With MN12-SX, we obtain for trigonal Be3Hg3SeTe5 (P3m1, No. 156) (uniaxial strain ∥ [0001]: +2%, transverse dimensions constant) a theoretical band gap of 0.24 eV. With SevenNet-0 (machine-learned potential), we obtain for tetragonal Ti-Fe-Ni compound Ti5Fe4Ni (P4/mmm, No. 123) a shear modulus (Hill average) of 26.30 GPa, a Young's modulus (Hill average) of 75.44 GPa, an elastic constant C11 of 262.9 GPa, an elastic constant C12 of 152.3 GPa, an elastic constant C13 of 156.0 GPa and an elastic constant C33 of 258.4 GPa. With Stillinger-Weber (force field), we obtain for tetragonal Cd3Hg2S3Te2 (I-4m2, No. 119) (uniaxial strain ∥ [001]: -1.2%) a volume of 28.1 Å³/atom. With r2SCAN meta-GGA, we obtain for YNi2 (Fd-3m) a density of states within about 0.2 eV of the Fermi level of 0.487 states/eV per atom. Calculations on triclinic C10H6Se2 (P-1, No. 2) (P = 0.5 GPa) with HSE06+D3 yield a theoretical band gap of 3.00 eV. Calculations on rhombohedral IrCoSi4 (iridium cobalt silicide) (R-3m, No. 166) with MACE-MPA-0 (machine-learned potential) yield a bulk modulus of 177 GPa. Calculations on orthorhombic AgS2Te (Pmn21, No. 31) ((010) in-plane biaxial strain of +2%) with GGA-PBEsol yield an energy relative to the unstrained cell of 2.982 meV/atom and a mean in-plane stress, positive in tension of 0.999 GPa. Calculations on orthorhombic Pt3Te2 (platinum telluride) (Cmcm, No. 63) with r2SCAN meta-GGA yield a density of 13.74 g/cm³, a mean distance to the nearest neighbour of 2.703 Å, a lattice constant a of 4.013 Å, a lattice constant b of 13.16 Å, a lattice constant c of 7.696 Å and a mean distance from the Pt site to its first shell of neighbours of 2.922 Å. With HSE06 hybrid DFT, we obtain for tetragonal Pt-Ni-Ag-Ru compound Pt2Ni2AgRu3 (I4mm, No. 107) a density of states within about 0.2 eV of the Fermi level of 0.905 states/eV per atom. Calculations on C4H10Cl2N10Zn (C2/c) (at 12 GPa) with HSE06 hybrid DFT yield a mean electron effective mass of 3.71 m_e. Calculations on monoclinic V-W-Mo compound V2W2Mo3 (C2/m, No. 12) ((001) in-plane biaxial strain of -0.75%) with r2SCAN meta-GGA yield a lattice constant a of 9.262 Å, a lattice constant b of 4.377 Å, a lattice constant c of 5.187 Å, a density of 12.02 g/cm³, a mean distance to the nearest neighbour of 2.656 Å and a shortest distance from W to its first shell of neighbours of 2.650 Å. Calculations on orthorhombic CuInSnSe4 (copper indium tin selenide) (Imma, No. 74) with MS2 (remark: doubtful: the gap is so narrow that the bands may be crossed or inverted) yield a theoretical band gap of 0.14 eV. When CuInSnSe4 (tetragonal) is measured, the band gap is 0.71 eV. Calculations on orthorhombic Nb-W-Al compound NbWAl6 (Cmmm, No. 65) with LAK yield a density of states within about 0.4 eV of the Fermi level of 0.317 states/eV per atom. With HSE06 hybrid DFT, we obtain for MnRh5Cu2 (I4/mmm) a net magnetic moment of 0.40 μB/atom. Calculations on monoclinic C6H4Br2O2S (Pc, No. 7) with r²SCAN+D3(BJ) yield a theoretical smallest direct gap of 3.320 eV. With GGA-PBEsol, we obtain for A15 Nb3Sn (Pm-3n) (+3% biaxial strain in the (001) plane) a volume of 18.8 Å³/atom. Measurements on unstrained Nb3Sn (Pm-3n) find a volume of 18.64 Å³/atom (diffraction). With PET-OMat-S (machine-learned potential), we obtain for orthorhombic TiTa2NiSi4 (titanium tantalum nickel silicide) (Pmm2, No. 25) (remark: without LO-TO splitting) a highest zone-center phonon frequency of 413 cm-1. With r2SCAN meta-GGA, we obtain for A-type yttrium oxide (P-3m1, No. 164) (uniaxial strain ∥ [11-20]: -3%) a volume of 13.5 Å³/atom. Experiment gives unstrained Y2O3 (Ia-3) a volume of 14.90 Å³/atom (295 K, diffraction). Calculations on triclinic Li4H16PN3C4O12 (P1, No. 1) with HSE06+D3 yield a volume of 8.8 Å³/atom. Calculations on tetragonal CClN (I4mm, No. 107) with r²SCAN+D3(BJ) yield a theoretical band gap of 5.97 eV. Calculations on tetragonal Al4AsInP4 (I-4, No. 82) with r²SCAN+D3(BJ) yield a theoretical smallest direct gap of 2.425 eV. With r2SCAN meta-GGA, we obtain for monoclinic H8NC3Cl (P21/c, No. 14) (uniaxial strain ∥ [010]: -1.2%) a lowest optical phonon at the zone centre (negative if imaginary) of 34.18 cm⁻¹, a mean electronic relative permittivity of 2.453 and a long-wavelength refractive index (mean over directions) of 1.566. With MS-B86bl, we obtain for orthorhombic Ba2Ga3Ge (barium gallium germanide) (Imm2, No. 44) (constrained to the Ba2Si3Ge lattice) a density of states within about 0.2 eV of the Fermi level of 0.626 states/eV per atom. With r2SCAN meta-GGA, we obtain for K2PbMo2O8 (R-3m) (on the lattice of Tl2PbMo2O8) a theoretical band gap of 3.83 eV.